LDA gives a neutral S antisite on the Sn site (SSn) (site 5 of 8) in Ge$_2$S$_9$SeSn$_8$ (P1) (40-site supercell, all Δμ = 0 relative to the elemental phases) (remark: doubtful: it includes the strain energy of another functional's geometry) a formation energy E$_f$ of 1.79 eV.
HSE06 gives Au$_4$LaMgZn$_2$ (R$\bar{3}$m) a density of states within about 0.2 eV of the Fermi energy of 0.378 states/eV per atom.
MS-B86bl predicts that a neutral Ir vacancy defect (VIr) (next to 8 Ir and 4 Rh) in Ir$_3$Rh$_2$ (I4/mmm) (supercell of 25 atoms, under rhodium-rich conditions) (remark: doubtful: it includes the strain energy of another functional's geometry) has a formation energy E$_f$ of 1.95 eV.
HISS gives Sn at the Al position (SnAl) in Al$_2$MnSi (P6$_3$/mmc) (substituted fraction x = 1/16) a density of states within about 0.4 eV of the Fermi energy of 0.253 states/eV per atom.
PBEsol gives the (010) surface of LaO2 (C2/m) (4.1 Å film) an electron affinity χ of 1.15 eV.
r²SCAN gives the (100) surface of CoNi3Cu2 (Pmn21) (6.2 Å film) a density of states within about 0.2 eV of the Fermi energy of 0.768 states/eV per atom, a spin polarization ratio near the Fermi energy of -66.21 % and a max. atomic spin moment m$_s$ of 2.147 μB.
PET-OMat-S (machine-learned potential) predicts that the (110) surface of WPd8 (I4/mmm) (11.6 Å film) has a γ$_{surf}$ of 1.42 J/m2.
r²SCAN predicts that a neutral Hf vacancy defect (VHf) (next to 4 C and 2 N) in C$_3$Hf$_2$NTa$_2$ (Pmmm) (32-site supercell, all Δμ = 0 relative to the elemental phases) has a formation energy E$_f$ of 5.49 eV.
r²SCAN predicts that Ti substituting for Au in A15 Ta3Au (Pm-3n) (1 in 8) has a unit cell dimension a of 5.213 Å, an average bond length at the dopant site (12 nearest neighbors) of 2.861 Å and a ΔV$_{atom}$/V$_{atom}$ of 0.189 %.
MACE-MPA-0 (machine-learned potential) predicts that Sb at the Se position (SbSe) in a sheet of I$_2$Mg$_2$Se (substituted fraction x = 1/7) has a substitution energy E$_{sub}$ of 2.33 eV.
HSE06 predicts that Zr at the Nb position (ZrNb) in NbO$_4$Y (P2/c) (substituted fraction x = 1/4) has a calculated largest gap near E$_F$ of 4.212 eV, a calculated E$_{LUMO}$ − E$_{HOMO}$ of 0.470 eV, a net spin magnetisation per cell of 1 μB and a max. atomic spin moment m$_s$ of 0.296 μB. Experiment gives undoped NbO4Y (monoclinic fergusonite, C2/c) a band gap of 4.55 eV (powder, UV-vis diffuse reflectance).
r²SCAN gives a neutral Sn antisite on the Pd site (SnPd) (12-fold site) in GePd$_5$Sn (P4/mmm) (28-atom simulation cell) an avg. 1NN radial relaxation around the defect (+ outward, − inward) of 0.031 Å and a largest displacement magnitude among host-lattice atoms of 0.166 Å.
HSE06 predicts that AgAuSc(110) (I4mm) (t$_{film}$ = 7.4 Å) has a calculated band-gap energy of 0.00 eV.
r2SCAN+D3(BJ) predicts that the (110) surface of Y5PdCu4 (P4/mmm) (9.7 Å film) has a density of states within about 0.2 eV of the Fermi energy of 0.791 states/eV per atom.
HSEsol predicts that a neutral In antisite on the Al site (InAl) (site 3 of 3) in Al$_3$GaInSb$_5$ (Imm2) (50-atom simulation cell) has a calculated largest gap near E$_F$ of 1.204 eV and a calculated E$_{LUMO}$ − E$_{HOMO}$ of 1.204 eV.
r2SCAN+SOC gives L12 Rh$_3$Ta (Pm$\bar{3}$m) a density of states within about 0.4 eV of the Fermi energy of 0.576 states/eV per atom.